DFT results

1. In3GaSb4 (space group R-3m): revTPSS theoretical band gap 0.00 eV
2. NaCl-type gallium telluride, +0.75% biaxial strain in the (001) plane: DFT-LDA volume 24.6 Å³/atom; vs experiment: unstrained GaTe (C2/m): volume 29.94 Å³/atom (diffraction)